According to rev-vdW-DF2, Mo2S2SeTe [P3m1] (-1% biaxial strain in the (0001) plane) has a lattice constant a of 3.261 Å, a lattice constant c of 13.06 Å, a density of 6.386 g/cm³, a mean distance to the nearest neighbour of 2.488 Å, a shortest distance from Se to its first shell of neighbours of 2.536 Å and a longest distance from Se to its first shell of neighbours of 2.536 Å. At the PBEsol level, CoAl [P-6m2] (remark: without LO-TO splitting) shows a top optical phonon of 401 cm-1. According to PET-OMat-S (machine-learned potential), tetragonal NaLiI6O16 [P-4] (ε_biax = -1.6% in the (100) plane) (remark: doubtful: the cells may differ in a second way, such as a distortion that only some of them made, so their differences needn't come from the stated change) has a volume of 16.2 Å³/atom. At the PBE level, hcp Tl (3 GPa) shows a density of 11.91 g/cm³ and a change in volume of -8.375 %. As measured, Tl (hcp, P63/mmc) at ambient pressure has a density of 11.85 g/cm³ (298 K). At the PBE level, cubic Li8MgMn3Ni4 [P-43m] shows an energy of formation of 0.08 eV/atom. At the PBE0 level, GaAlAsBi [I212121] shows a calculated smallest direct gap of 1.160 eV. According to MACE-MPA-0 (machine-learned potential), Ta5V5N12 [P321] has a shear modulus (Hill average) of 117.3 GPa, a Young's modulus (Hill average) of 297.6 GPa, an elastic constant C11 of 415.0 GPa, an elastic constant C12 of 160.8 GPa, an elastic constant C13 of 115.4 GPa and an elastic constant C33 of 336.4 GPa. At the PBE+U level, hexagonal GdRh4C [P6/mmm] shows a net moment of 1.18 μB/atom. According to PBEsol, a two-dimensional structure of Hf2TiS6 (under an in-plane biaxial strain of +0.5%) has an ionization energy of 6.15 eV. According to PBEsol, Zr5C2N3 [C2/m] has an energy of formation of -1.60 eV/atom. According to PBE, a sheet of C (+2% uniaxial strain in its plane, at right angles to a shortest lattice vector, other dimensions held) (remark: doubtful: the k-mesh, or the interpolation on it, may be too coarse; without LO-TO splitting) has a top optical phonon of 1529 cm-1. According to r2SCAN, tetragonal Hf2TiSiO8 [I-4m2] has a mean electron mass of 1.75 m_e. At the PBEsol level, tetragonal Cs2LiInI6 [P4/mmm] shows a volume of 41.0 Å³/atom. According to PBE, cubic Ti2MnOs [Fm-3m] (3 GPa) has a density of states within about 0.2 eV of the Fermi level of 0.648 states/eV per atom, a mean Fermi velocity of 4.352 10⁵ m/s, a spin polarisation near the Fermi level of -29.32 % and a largest spin moment on one atom of 0.686 μB. At the PBE level, trigonal InScF6 [P-3m1] shows an energy of formation of -3.11 eV/atom. According to PBEsol, tetragonal IrPtCoAl3 [P4mm] (uniaxially strained by -0.8% along [100]) has a volume of 13.0 Å³/atom. According to HSEsol, trigonal ordered Sn0.25Si0.75 [P3m1] has a calculated band gap of 0.42 eV. According to LDA, tetragonal SrCaPb2S6 [I-42m] (remark: doubtful) has a density of states within about 0.2 eV of the Fermi level of 0.074 states/eV per atom. According to r2SCAN+SOC, trigonal AgIn [P-3m1] ((0001) plane strained biaxially by +3%, remaining dimensions unchanged) (remark: doubtful: the k-mesh, or the interpolation on it, may be too coarse) has a density of states within about 0.2 eV of the Fermi level of 0.369 states/eV per atom and a mean Fermi velocity of 9.472 10⁵ m/s. At the HSE06@PBE level, tetragonal ordered Sn0.5Ge0.5O [P4/nmm] (ε_biax = -1.5% in the (001) plane) shows a calculated band gap of 1.34 eV. At the PBE level, monoclinic NiCoSi2 [P2_1] shows a density of 6.487 g/cm³, a mean distance to the nearest neighbour of 2.338 Å, a lattice constant a of 4.459 Å, a lattice constant b of 4.466 Å, a lattice constant c of 4.469 Å and a β of the conventional cell of 90.30 °. At the r2SCAN level, orthorhombic Pb2BiTaO6 [Amm2] (+2.25% [001]/[100] shear strain) shows a hole mass (harmonic mean over directions) of 0.657 m_e, an energy relative to the unstrained cell of -0.177 meV/atom and a shear stress of -0.119 GPa. According to r2SCAN, face-centered cubic Ni has a volume of 10.5 Å³/atom. Experimentally, it has a volume of 10.94 Å³/atom (diffraction). At the MACE-MPA-0 (machine-learned potential) level, Hf2TiC2N [P-3m1] shows a bulk modulus of 247 GPa.